Task: estimate the optB88-vdW result for a (0001)-oriented surface of Co3Si (P63/mmc) (3.9 Å thick film).
Answer: calculated band gap 0.00 eV
In the lab, bulk Co3Si (phase not stated) shows a band gap of 0 eV (metallic, no gap).

Q: What does PW91 give for a (010)-oriented surface of AuCuSn2 (Imm2) (10.7 Å thick film)?
A: The electron work function is 4.27 eV.

Q: What does revPBE+D3(BJ) give for the (11-20) surface of Ga2NAs (R3m) (7.3 Å film)?
A: The electron affinity χ is 4.31 eV.

Q: What does r2SCAN meta-GGA give for tin(IV) oxide (P42/nmc)?
A: The mean atomic volume is 11.4 A^3/atom.
Experimentally, SnO2 (P42/mnm) has a volume of 11.91 Å³/atom (diffraction).

Q: What does HSE06@PBE give for a (010)-oriented surface of HfO7SiY2 (Cm) (13.8 Å thick film)?
A: The calculated smallest direct gap is 5.599 eV.

Q: What does GGA-PBEsol give for a (001)-oriented surface of ordered Hf0.5Ti0.5O2 (P2/c) (10.1 Å thick film)?
A: The ionisation energy is 6.09 eV.

Q: What does MACE-MPA-0 (machine-learned potential) give for a (110)-oriented surface of PtTi2Zn (P4mm) (9.1 Å thick film)?
A: The surface energy γ is 1.38 J/m^2.

Task: estimate the rev-vdW-DF2 result for V_{Se}^× (site 3 of 4) in a sheet of BiSb3Se4Te2 (supercell size: 20 atoms).
Answer: electron affinity χ 4.78 eV

Task: estimate the PBE+D3(BJ) result for a sheet of BiSbTe3 (C2/m) (2 layers).
Answer: energy of cleavage 0.46 J/m^2

Task: estimate the GGA-PBE result for a (010)-oriented surface of ordered W0.75Mo0.25Si2 (Cmmm) (7.9 Å thick film).
Answer: electron work function 4.46 eV

Q: What does DFT-LDA give for a (010)-oriented surface of AuIn4PdSb4 (C222) (17.7 Å thick film) (remark: doubtful: it includes the strain energy of another functional's geometry)?
A: The surface energy γ is 0.52 J/m^2.

Task: estimate the DFT-LDA result for a (001)-oriented surface of nickel tungsten oxide (P2/c) (9.7 Å thick film).
Answer: surface energy γ 1.58 J/m^2

Task: estimate the r2SCAN meta-GGA result for Sc_{Sb}^× in GeSbScTe4 (R3m) (28 atoms per supercell, pure elements as reference) (remark: doubtful: it includes the strain energy of another functional's geometry).
Answer: ΔE_f -3.24 eV

Q: What does GGA-PBEsol give for V_{O}^× (site 4 of 5) in a sheet of diniobium pentoxide (supercell size: 28 atoms) (remark: doubtful: the moment doesn't fit the electron count, so bands are partly filled on this k-mesh)?
A: The net magnetic moment of the simulation cell (spin only) is 1.556 Bohr magnetons and the largest single-site spin moment (m_max) is 0.511 Bohr magnetons.

Task: estimate the SevenNet-l3i5 (machine-learned potential) result for Cu_{Zn} in spinel zinc gallium oxide (substituted fraction x = 1/4).
Answer: substitution energy E_sub 2.69 eV

Task: estimate the GGA-PBEsol result for Pt_{Rh}^× in PtRh (R-3m) (supercell size: 32 atoms).
Answer: electronic density of states near the Fermi level (within about 0.4 eV) 1.546 states/eV per atom

Task: estimate the DFT-LDA result for a (110)-oriented surface of Heusler Fe2SnTi (6.3 Å thick film).
Answer: electronic density of states near the Fermi level (within about 0.2 eV) 1.180 states/eV per atom, spin polarisation near the Fermi level -46.36 % and largest single-site spin moment (m_max) 1.144 Bohr magnetons

Task: estimate the WC result for Cr_{Co} in stannite-type copper cobalt tin sulphide (substituted fraction x = 1/4).
Answer: net magnetic moment of the simulation cell (spin only) 1 Bohr magnetons and largest single-site spin moment (m_max) 3.487 Bohr magnetons

Q: What does GGA-PBEsol give for the (100) surface of Hf4PdCd (C2/m) (11.8 Å film) (remark: doubtful: it includes the strain energy of another functional's geometry)?
A: The surface energy γ is 3.02 J/m^2.

Q: What does r2SCAN+D3(BJ) give for a 2D slab of 4H-stannic selenide (2-layer stack)?
A: The electron affinity χ is 5.33 eV.
Experimentally, SnSe2 (P-3m1) has an electron affinity of 5.18 eV (n-type).

Q: What does r2SCAN+rVV10 give for a neutral Ni vacancy (4-fold site) in Ni3S4 (I41/amd) (28-atom cell)?
A: The electronic density of states near the Fermi level (within about 0.4 eV) is 0.523 states/eV per atom.

Task: estimate the DFT-LDA result for Sb_{Hg} (site 2 of 3) in ordered Hg0.5Zn0.5S (P3m1) (substituted fraction x = 1/9).
Answer: calculated largest E_g near the Fermi energy 0.362 eV and calculated HOMO-LUMO energy gap ΔE_HL 0.000 eV

Task: estimate the GGA-PBE result for AlPd2 (Pnma).
Answer: electronic density of states near the Fermi level (within about 0.4 eV) 0.376 states/eV per atom

Task: estimate the GGA-PBEsol result for a (010)-oriented surface of HfO4Sn (Cmmm) (13.6 Å thick film).
Answer: mean nearest-neighbour distance 2.017 angstrom, geometric slab thickness excluding atomic radii 13.15 angstrom and minimum atomic pair distance r_min 1.953 angstrom

Q: What does r2SCAN+SOC give for a (010) surface slab of ordered TaAs0.5P0.5 (~8 Å thick ({100} of the parent tetragonal lattice), outermost As replaced by Ge)?
A: The electronic density of states near the Fermi level (within about 0.2 eV) is 0.549 states/eV per atom.

Task: estimate the GGA-PBE result for F_{O} (5-fold site) in BiLi7O6 (R3) (substituted fraction x = 1/12).
Answer: calculated largest E_g near the Fermi energy 2.073 eV and calculated HOMO-LUMO energy gap ΔE_HL 0.037 eV

Q: What does DFT-LDA give for Cu5Au4Zn3 (P321)?
A: The electronic density of states near the Fermi level (within about 0.4 eV) is 0.274 states/eV per atom and the ΔH_mix relative to Cu3Zn (P-6m2) and Au3Zn (P-6m2) is 19.99 meV/atom.

Q: What does GGA-PBEsol give for N substituting for O in siderite (FeCO3) (R-3c) (4.17% N)?
A: The cell length a is 4.666 angstrom, the lattice constant c is 14.90 angstrom, the average distance from the dopant site to its nearest neighbor is 1.301 angstrom and the volumetric strain based on volume per atom is -0.178 %.

Q: What does DFT-LDA give for HfMoO8TiZr (P2) (remark: doubtful: it includes the strain energy of another functional's geometry)?
A: The E_f is -3.29 eV per atom.

Q: What does optB88-vdW give for the (11-20) surface of GaAlNAs (P3m1) (7.1 Å film)?
A: The ionisation energy is 5.24 eV.

Task: estimate the DFT-LDA result for tungstia (P-421m).
Answer: cell length a 7.564 angstrom and lattice constant c 3.832 angstrom

Task: estimate the PBE+D3(BJ) result for a (11-20)-oriented surface of NaSbSeTe (R3m) (4.2 Å thick film).
Answer: electron affinity χ 2.90 eV